Calculated properties

HfZr3Si4 (space group Pm); r²SCAN (remark: doubtful: it includes the strain energy of another functional's geometry); formation energy from the elements -0.95 eV/atom
Mn2Te3 (space group R-3c), ε_biax = +1.6% in the (0001) plane; r²SCAN; magnetization M 0.00 μB per atom
AgSbF2Br2 (space group P4mm), -1% biaxial strain in the (001) plane; PBE+D3(BJ); strain perpendicular to the (001) plane 1.780 %
PdNi3Ge4 (space group Pm); PBEsol; density of states within about 0.2 eV of the Fermi energy 0.318 states/eV per atom
In3Ga2N5 (space group Cm), +0.75% uniaxial strain along [010]; r2SCAN+D3(BJ); calculated band-gap energy 0.53 eV
TaAs (space group I41md), -0.75% biaxial strain in the (001) plane; LDA (remark: without LO-TO splitting); highest Γ-point phonon frequency 268 cm⁻¹; vs observed: unstrained TaAs (non-centrosymmetric body-centred tetragonal, I41md): highest zone-centre phonon 260.9 cm⁻¹ (single crystal, 300 K, polarized Raman scattering)
Ga3AlAs4 (space group Amm2), pressure: 1.5 GPa; PBEsol; unit-cell parameter a 3.983 Å; lattice parameter b 7.965 Å; unit cell dimension c 11.25 Å; ρ 4.986 g/cm³; mean NN distance 2.437 Å; average distance from the As site to its 4 nearest neighbors 2.438 Å
SnGeSi4N8 (space group Pm), +2.4% biaxial strain in the (001) plane, other dimensions held; PBE; calculated band-gap energy 2.25 eV
Ti2SnO6 (space group C2), ε_biax = +1% in the (001) plane; RPBE; calculated lowest direct band-gap energy E_dir 3.721 eV
TiSi2O6 (space group C2), +0.75% biaxial strain in the (001) plane; RPBE; cell volume per atom 15.2 A^3/atom
Al5P3As2 (space group I-4m2), ε_biax = -1.5% in the (110) plane; PBEsol; lowest optical phonon frequency at Γ (imaginary shown as negative) 78.07 cm⁻¹; one-third of the trace of the high-frequency dielectric tensor 8.732; long-wavelength index of refraction (isotropic average) 2.955
W3TaFe8 (space group P3m1); SevenNet-0 (machine-learned potential); elastic constant C44 63.83 GPa
3C-silicon carbide, ε_biax = -1% in the (111) plane; PET-OMat-S (machine-learned potential); strain-induced change in total energy 3.813 meV per atom; average in-plane normal stress (+ tensile, − compressive) -5.975 GPa
In2AlAs3 (space group Pm), +1.2% uniaxial strain along [100]; PBE (remark: doubtful: the gap is so narrow that the bands may be inverted); effective mass of electrons 0.02 m0
wilkmanite (Ni3Se4) (space group C2/m); BLYP; calculated band-gap energy 0.00 eV; vs observed: band gap 0 eV (metallic, no gap)
PbCl2 (lead chloride), atomically thin sheet; PBE; lowest optical phonon frequency at Γ (imaginary shown as negative) 71.90 cm⁻¹
SnCO4 (space group Cc); PBE; Debye characteristic temperature from elastic data 338.9 K
Al2NP (space group P-3m1); r2SCAN+rVV10; density of states within about 0.2 eV of the Fermi energy 0.278 states/eV per atom; mean Fermi velocity ⟨vF⟩ 10.49 10⁵ m/s
Mo4SeTe7 (space group Pm), -2.4% biaxial strain parallel to (001), zero out-of-plane strain; HSE06@PBE; calculated band-gap energy 1.03 eV
LaScTe3 (space group P3m1); MACE-MPA-0+D3(BJ) (machine-learned potential) (remark: doubtful: it relaxed to a cell whose proportions differ from the given one's by over 8%); elastic constant C11 49.15 GPa; elastic constant C12 39.97 GPa; elastic constant C13 30.87 GPa; elastic constant C33 29.41 GPa; elastic constant C44 9.83 GPa
LaYSc2O6 (space group P-3m1), ε_biax = -1.5% in the (0001) plane; r²SCAN; unit-cell parameter a 3.610 Å; unit cell dimension c 12.51 Å; ρ 4.867 g/cm³; mean NN distance 2.118 Å; minimum first-shell distance around Y 2.305 Å; distance from Y to its farthest first-shell neighbor 2.305 Å
HfTiSi8C10 (space group Cm); GFN1-xTB (tight binding); cell volume per atom 11.7 A^3/atom
cubic strontium chloride, +2% biaxial strain parallel to (001), zero out-of-plane strain; PBE; effective mass of electrons 0.39 m0
NbOCl3 (niobium oxytrichloride) (space group P42/mnm), ε_biax = -1.2% in the (001) plane; r2SCAN+D3(BJ); cell volume per atom 22.1 A^3/atom; vs observed: unstrained NbOCl3 (P42/mnm): volume 23.40 Å³/atom (diffraction)